As measured, GaN (F-43m) has a band gap of 3.24 eV (zincblende, 300 K, direct).
Q: What does PBE0 give for zinc-blende GaN (F-43m)?
A: The computed lowest direct band-gap energy E$_{dir}$ is 3.585 eV.

Q: What does HSE06@PBE give for In4TeSe2S (P3m1) (P3m1 order with 25% unlike pairs)?
A: The computed band gap is 0.84 eV.

Task: estimate the DFT-PBEsol result for NiCuRu$_2$ (Pmmm, #47).
Answer: density ρ 11.03 g/cm3, average distance from each atom to its closest neighbor 2.533 Å, unit-cell parameter a 2.554 Å, b 3.745 Å, cell length c 5.106 Å and average distance from the Cu site to its 14 nearest neighbors 2.738 Å

Task: estimate the DFT-PBE result for Ca$_4$CBr$_4$ (I4/mmm, #139) (remark: doubtful: it includes the strain energy of another functional's geometry).
Answer: formation energy from the elements -1.32 eV/atom

Task: estimate the DFT (LDA) result for Ga3PAsSb (P3m1).
Answer: DOS near E$_F$ (about ±0.2 eV) 0.030 states/eV per atom

Task: estimate the DFT-PBE result for SnCs$_2$Br$_6$ (Fm$\bar{3}$m, #225) (constrained to the Cs$_2$SnI$_6$ lattice).
Answer: average distance from each atom to its closest neighbor 3.025 Å and mean distance between the Br site and its first-shell neighbors 2.668 Å

Q: What does DFT-PBEsol give for rock-salt AgCl ((001) in-plane biaxial strain of +0.5%)?
A: The harmonic mean of the directional hole effective masses is 0.599 m₀.

Q: What does r²SCAN+rVV10 give for ordered TiSi$_{0.5}$Ge$_{1.5}$ (P3m1, #156) (remark: doubtful: it includes the strain energy of another functional's geometry)?
A: The formation energy from the elements is 0.45 eV/atom.

Q: What does SCAN give for Zn$_2$MgS$_2$Se (P3m1, #156) (remark: doubtful: it includes the strain energy of another functional's geometry)?
A: The formation energy from the elements is -1.13 eV/atom.

Q: What does DFT-PBEsol give for cubic ZrCs$_2$I$_6$?
A: The mean atomic volume is 42.6 Å³/atom.

Q: What does DFT-PBEsol give for ZnGeN$_2$ (R$\bar{3}$m, #166)?
A: The K$_0$ is 222 GPa.

As measured, KSbO3 (R-3) has a = 5.361, c = 18.211 Å (diffraction).
Task: estimate the DFT-PBEsol result for KSbO3 (R-3).
Answer: unit-cell parameter a 5.400 Å, cell length c 18.21 Å, density ρ 4.525 g/cm3, average distance from each atom to its closest neighbor 2.117 Å and minimum pair distance r$_{min}$ around K sites 2.575 Å

When unstrained LaB6 (Pm-3m) is measured, the volume is 10.26 Å³/atom (diffraction).
Q: What does PET-OMat-S (machine-learned potential) give for LaB$_6$ (Pm$\bar{3}$m, #221) (-1.5% uniaxial strain parallel to [001])?
A: The mean atomic volume is 10.1 Å³/atom.

Q: What does DFT-PBEsol give for NiCo$_2$Ti (P4/mmm, #123)?
A: The DOS near E$_F$ (about ±0.2 eV) is 0.945 states/eV per atom, the average electron speed at the Fermi level is 2.384 10⁵ m/s, the spin polarization around the Fermi energy is -51.84 % and the maximum local spin moment is 0.874 μB.

Q: What does DFT-PBEsol give for SnZr$_2$HfO$_8$ (P$\bar{4}$m2, #115)?
A: The electron band mass is 0.45 m₀.

Q: What does SevenNet-0 (machine-learned potential) give for Ge7C (P3m1) (remark: doubtful: it relaxed to a cell whose proportions differ from the given one's by over 8%)?
A: The K$_0$ is 62 GPa.

Task: estimate the MACE-MPA-0 (machine-learned potential) result for Mo$_3$Nb$_3$C$_4$ (P4mm, #99) ((001) in-plane biaxial strain of -1.6%).
Answer: mean atomic volume 12.2 Å³/atom

Task: estimate the SCAN result for IrCo$_2$ (I4/mmm, #139).
Answer: mean atomic volume 11.7 Å³/atom

When unstrained InN (wurtzite, P63mc) is measured, the bulk modulus is 139 GPa (X-ray).
Task: estimate the DFT-PBE result for InN (Fm$\bar{3}$m, #225) (constrained to the PrN lattice).
Answer: K$_0$ 39 GPa

Q: What does SevenNet-l3i5 (machine-learned potential) give for Cu$_2$VSc (P4/mmm, #123)?
A: The mean atomic volume is 15.4 Å³/atom.

As measured, W0.5Mo0.5S2 (alloy, P63/mmc) has a band gap of 1.4 eV (photoluminescence at ambient conditions).
Task: estimate the PBE+rVV10L result for ordered W$_{0.5}$Mo$_{0.5}$S$_2$ (P$\bar{6}$m2, #187).
Answer: computed band gap 0.99 eV

Q: What does HSE06@PBE give for Ga2AlAs3 (Cm)?
A: The computed lowest direct band-gap energy E$_{dir}$ is 1.166 eV.

Q: What does DFT-PBE give for AlBiLuScO$_6$ (R3, #146) (constrained to the ScGaBiAlO$_6$ lattice)?
A: The lowest optical phonon frequency at Γ (imaginary shown as negative) is 109.0 cm-1.

Q: What does MACE-MPA-0 (machine-learned potential) give for Pb$_2$In$_3$Ag$_3$ (Pmm2, #25) (at 4 GPa)?
A: The mean atomic volume is 23.0 Å³/atom.

Task: estimate the PET-OMat-S (machine-learned potential) result for Ni$_6$Si$_2$Ge (P$\bar{6}$, #174).
Answer: polycrystalline shear modulus in the Voigt-Reuss-Hill approximation 57.39 GPa, Hill Young's modulus E$_H$ 155.3 GPa, elastic tensor component C$_{11}$ 298.0 GPa, elastic tensor component C$_{12}$ 146.6 GPa, elastic tensor component C$_{13}$ 169.3 GPa and elastic tensor component C$_{33}$ 162.1 GPa

Task: estimate the MACE-MPA-0 (machine-learned potential) result for a 2D sheet of GaTe (under an in-plane biaxial strain of +1.2%) (remark: without LO-TO splitting).
Answer: highest-frequency Γ mode without LO–TO splitting 236 cm-1

Task: estimate the HSE06+D3(BJ)-ATM result for Ti$_2$SnO$_6$ (C2, #5).
Answer: computed lowest direct band-gap energy E$_{dir}$ 5.404 eV

Task: estimate the DFT-PBE result for Pt2Hg3Sn (R3m).
Answer: mean atomic volume 23.0 Å³/atom

Q: What does DFT (LDA) give for TaRu (P4/mmm) (+1% biaxial strain in the (001) plane)?
A: The DOS near E$_F$ (about ±0.2 eV) is 0.993 states/eV per atom, the average electron speed at the Fermi level is 4.912 10⁵ m/s, the E(ε) − E(0) is 3.574 meV atom⁻¹ and the mean biaxial stress (tension positive) is 3.694 GPa.

Q: What does PET-OMat-S (machine-learned potential) give for D0c AlPt$_3$?
A: The energy relative to the P4/mbm phase is 2.99 meV atom⁻¹.

Task: estimate the DFT (LDA) result for NiCo$_2$Mn (Pmm2, #25).
Answer: net magnetic moment μ 1.19 μ_B/atom

Q: What does MACE-MPA-0 (machine-learned potential) give for NiAs-type NiS?
A: The lowest optical phonon frequency at Γ (imaginary shown as negative) is 72.31 cm-1.